Calculated properties

Compound, Symmetry, Method, Remark, Calculated band gap [eV], experimental value
LaSmO₂I₂, "Pmma, no. 51", DD-r2SCANH, 4f levels left out, 5.7, -
NaRhO₃, "R-3, no. 148", r2SCAN, -, 0.2, -
LaAsO₃, "P2₁/m, no. 11", HSE06, -, 4.0, -
PbBe₃O₄, "P-62c, no. 190", HSE06, -, 4.4, -
La3YO5Te, P3m1, HSE06, -, 1.9, -
SmHfTaO₆, "P2₁2₁2₁, no. 19", HSE06, 4f levels left out, 5.8, -
Ba2IrNbO6, P63mc, HSE06, -, 3.3, -
Ac₃Si₆N₁₁, "P-42₁m, no. 113", HSE06, -, 4.4, -
Ca3Ga2Sn3O12, I41/acd, HSE06, -, 3.9, -
Hf₅O₉S, "Pca2₁, no. 29", HSE06, -, 3.3, -
double perovskite LiLa₂TaO₆, -, HSE06, -, 5.6, -
Sr6Pb12(OH)4S15I2, C2/m, vdW-DF3-opt2, -, 0.9, -
LiLaLuBiO₆, "P2₁, no. 4", r2SCAN, -, 2.8, -
MnNbO₅, "P4/n, no. 85", HSE06, -, 2.7, -
kotoite (Mg₃(BO₃)₂), -, r2SCAN, -, 6.2, -
monoclinic CaC₂-II, -, HSE06, -, 3.3, -
IrSbS, "Pmn2₁, no. 31", DD-RSH-CAM with spin-orbit coupling, -, 1.0, -
LiMgZnAlS₄, "I-4, no. 82", G0W0 with spin-orbit coupling, -, 5.3, -
AgAu2ScGa2O6, C2/m, r2SCAN, -, 1.2, -
Ni₅SiBi, "Cmcm, no. 63", LDA, -, 0.0, -
Zn₂Ga₂S₅, "P1, no. 1", HSE06, -, 2.8, -
CrTi₃O₈, "Cmmm, no. 65", HSE06, -, 1.9, -
Sr₂Sb₂O₇, "Fd-3m, no. 227", HSEsol, -, 0.3, "Sr2Sb2O7 (orthorhombic, Imma): band gap = 4.3 eV (powder, UV-vis diffuse reflectance)"
Al2TeO6, P42/mnm, HSE06, -, 4.2, -